DFT results

Compound & Space group & Case & Method & Remark & Result & measured \\
\hline
tetragonal RhRu & #123 & - & r2SCAN & doubtful & density ρ 12.40 g/cm³ & - \\
cubic boron monophosphide & - & (001) in-plane biaxial strain of +1.5% & PBEsol & - & bulk modulus 155 GPa & unstrained BP (F-43m): bulk modulus 173 GPa \\
TaMo3 & Cmmm & - & AM05 & - & cell volume per atom 15.8 A^3/atom & - \\
ilmenite-type magnesium metagermanate & - & - & LDA & - & formation energy from the elements -2.50 eV per atom & MgGeO3 (phase not stated): formation enthalpy -1208.3 kJ/mol (298 K) \\
Sr2InTaO6 & I4/m & - & HSE06@PBE & - & calculated band-gap energy 6.13 eV & Sr2InTaO6 (P21/c): band gap 3.84 eV (powder, diffuse reflectance) \\
trigonal Al3CuPt & #156 & - & PBEsol & - & ab-plane electron-phonon resistivity at room temperature 7.992 μΩ cm; c-axis resistivity due to electron-phonon scattering at room temperature 10.33 μΩ cm; total EPC strength λ 0.216; average distance an electron travels between collisions at room temperature 19.88 nm & - \\
Mg3HgSe4 & P-43m & - & PBEsol & - & elastic constant C44 21.56 GPa; νH 0.363; polycrystalline longitudinal elastic wave velocity vl 3.861 km/s; isotropic aggregate VS 1.792 km/s; θD from elastic constants 200.8 K & - \\
B2 IrAl & Pm-3m & - & PBEsol & - & Drude ħω_p (rms average over x, y and z) 4.367 eV; mean ρ0 × λ over crystal directions 23.18 10⁻¹⁶ Ω m² & - \\
wolfram & - & (111) in-plane biaxial strain of +1% & PBEsol & - & ρ(300 K) 5.5 μΩ cm & unstrained W (Im-3m): resistivity 5.5 μΩ cm (293 K) \\
trigonal Al3NP2 & #156 & keeping the Ga3NP2 lattice & B3LYP & - & calculated band-gap energy 1.43 eV & - \\
rocksalt barium monosulfide & - & - & r2SCAN & - & calculated smallest direct gap 2.634 eV & smallest direct gap 3.94 eV (NaCl structure, 2 K, at X) \\
hcp scandium & #194 & - & PBEsol & without LO-TO splitting & highest-frequency Γ mode without LO–TO splitting 236 cm⁻¹ & highest zone-centre phonon 230.5 cm⁻¹ (inelastic neutron scattering) \\